Calculated properties

Calculations on PtBi2 [P-3m1] (started as P-3m1) with DFT-PBEsol yield a formation energy of -0.2 eV/atom.
With DFT-PBE, we obtain for LiCd [Fd-3m, no. 227] (on the lattice of LiAl) (remark: without LO-TO splitting) a highest zone-center phonon of 388 cm-1.
Calculations on B6N5P [Cm, no. 8] with SevenNet-l3i5 (machine-learned potential) yield a volume of 7 Å³/atom.
Calculations on demicheleite-(Cl) (BiSCl) (-4.5% uniaxial strain along [010]) with r²SCAN+rVV10 yield a hole mass (harmonic mean over directions) of 0.719 m_e.
Calculations on ordered MoSe0.25Te1.75 [P3m1, no. 156] with rev-vdW-DF2 yield a volume of 25 Å³/atom.
With PBE+U, we obtain for Ge2ZrTiO6 [Fm-3m] (remark: doubtful) a hole mass (harmonic mean over directions) of 1.624 m_e.
With DFT (r2SCAN), we obtain for an atomically thin sheet of BN an electron affinity of 0.8 eV.
With SevenNet-0+D3(BJ) (machine-learned potential), we obtain for AuBiAsI [R3m, no. 160] (on the lattice of AuBiAsBr) (remark: without LO-TO splitting) a highest zone-center phonon of 277 cm-1.
With DFT-PBEsol, we obtain for LiV2O4 spinel (-3% uniaxial strain along [001]) a magnetic moment of 0.4 μB/atom.
Calculations on ordered In0.5Ga0.5S0.5Se0.5 [P3m1, no. 156] (-2.4% biaxial strain in the (0001) plane) with PBE0@PBE yield a calculated smallest direct gap of 2.473 eV.
Calculations on MnZn [Pm-3m] with PET-OMat-S (machine-learned potential) (remark: not the ground state) yield a shear modulus (Hill average) of 30.20 GPa, a Young's modulus (Hill average) of 81.08 GPa, an elastic constant C11 of 86.96 GPa, an elastic constant C12 of 85.11 GPa, an elastic constant C44 of 96.24 GPa and a Poisson's ratio (Hill average) of 0.342.
With PET-OMat-S (machine-learned potential), we obtain for NbW4Ge3Si7 [Cm] a volume of 14 Å³/atom.
Calculations on HfW4NbC6 [P3m1, no. 156] with PET-MAD-S 1.6 (machine-learned potential) yield a shear modulus (Hill average) of 136.6 GPa, a Young's modulus (Hill average) of 354.2 GPa, an elastic constant C11 of 463.9 GPa, an elastic constant C12 of 197.3 GPa, an elastic constant C13 of 211.6 GPa and an elastic constant C33 of 435.0 GPa.
Calculations on Ag2CuLaCl6 [Fm-3m, no. 225] (at 2 GPa) with DFT-PBEsol yield a volume of 25 Å³/atom.
With DFT-PBE, we obtain for wurtzite InP [P63mc] (+4.5% uniaxial strain along [0001]) a lattice constant a of 4.168 Å, a lattice constant c of 7.206 Å, a density of 4.465 g/cm³, a mean distance to the nearest neighbour of 2.588 Å, a shortest distance from P to its first shell of neighbours of 2.588 Å and a longest distance from P to its first shell of neighbours of 2.652 Å. As measured, InP (P63mc) has a = 4.142, c = 6.801 Å (nanostructure, X-ray diffraction). As measured, unstrained InP (cubic, F-43m) has a density of 4.81 g/cm³ (300 K).
Calculations on NbMoCo6 [P-6m2, no. 187] (-1.5% uniaxial strain along [0001]) with PET-OMat-S (machine-learned potential) yield an energy relative to the unstrained cell of 3.061 meV/atom and a uniaxial stress, positive in tension of -5.653 GPa.